First-principles data

| formula | space group | lab value | functional | remark | formation energy [eV/atom] |
|---|---|---|---|---|---|
| AsTa | I41md | - | revPBE | doubtful: it includes the strain energy of another functional's geometry | -0.47 |
| Cr4FeMnS8 | F-43m | - | SevenNet-0 (machine-learned potential) | not the ground state | -0.65 |
| Cr2Nb4Ge5 | Ibam | - | GGA-PBE | - | -0.29 |
| AlN5Sc3Y | R3m | - | PET-OMat-S (machine-learned potential) | - | -1.70 |
| GaAl2P3 | Cm | - | GGA-PBE | - | -0.55 |
| MgZnW2O8 | P2 | - | GGA-PBEsol | - | -2.26 |
| Al2B6Ru | R-3m | - | DFT-LDA | doubtful: it includes the strain energy of another functional's geometry | -0.03 |
| Al2O6SnSr | R3 | - | MACE-MPA-0 (machine-learned potential) | - | -2.65 |
| Al2BN4Sc | P3m1 | - | DFT-LDA | - | -1.38 |
| O2PbSeTi | P4/mmm | - | SevenNet-0 (machine-learned potential) | - | -1.60 |
| BaGe2HfIn | Cmmm | - | GGA-PBEsol | doubtful: it includes the strain energy of another functional's geometry | -0.41 |
| WTiSi2 | R-3m | - | GGA-PBEsol | - | -0.03 |
| Pt2Si | Pnnm | Pt2Si (I4/mmm): formation enthalpy = -190 kJ/mol, or -0.64 eV/atom (298.15 K, calorimetry) | GGA-PBEsol | - | -0.49 |
| TlFeHf2F11 | C2/m | - | PBE+U | - | -3.57 |
| Hf4N5Nb | Immm | - | GGA-PBE | doubtful: it includes the strain energy of another functional's geometry | -1.67 |
| Cr2Ga5Hf3In | Pmmn | - | GGA-PBE | - | -0.26 |
| Au2ClI | P4mm | - | rev-vdW-DF2 | - | -0.03 |
| C4Ge4Si7Zr | P3m1 | - | DFT-LDA | doubtful: it includes the strain energy of another functional's geometry | 0.13 |
| HfS4Zr | Cmmm | - | PET-OMAD-S (machine-learned potential) | - | -1.49 |
| Cr2O6PrY | Imm2 | - | PBE+U | - | -3.14 |
| Ge2Sc2Te5 | P-3m1 | - | DFT-LDA | - | -0.71 |
| MoN4Zr3 | P-6m2 | - | r2SCAN meta-GGA | - | -1.46 |
| NbO4Ti | Cmmm | - | r2SCAN meta-GGA | - | -3.04 |
| PdCo3Ge2Si2 | Pm | - | GGA-PBE | - | -0.37 |
| NbO6Pb2Ti | P4mm | - | GGA-PBE | - | -2.12 |
| Ag2CuIn | P3m1 | - | r2SCAN meta-GGA | - | 0.13 |
| AsGa3N2Sb2 | Cm | - | SCAN | doubtful: it includes the strain energy of another functional's geometry | -0.02 |
| Ag4PdCoSn2 | Pm | - | SevenNet-l3i5 (machine-learned potential) | - | -0.02 |
| Al7GaN8 | P3m1 | - | PET-OMAD-S (machine-learned potential) | - | -1.38 |
| YInGa2O6 | R3 | - | SevenNet-l3i5 (machine-learned potential) | - | -2.14 |
| AgIn4 | I4/mmm | - | PET-OMat-S (machine-learned potential) | doubtful: it relaxed to a cell whose proportions differ from the given one's by over 8% | 0.00 |
| Ni3Sb | R-3m | Ni3Sb (δ, Pmmn): formation enthalpy = -75.3 kJ/mol | GGA-PBE | - | 0.38 |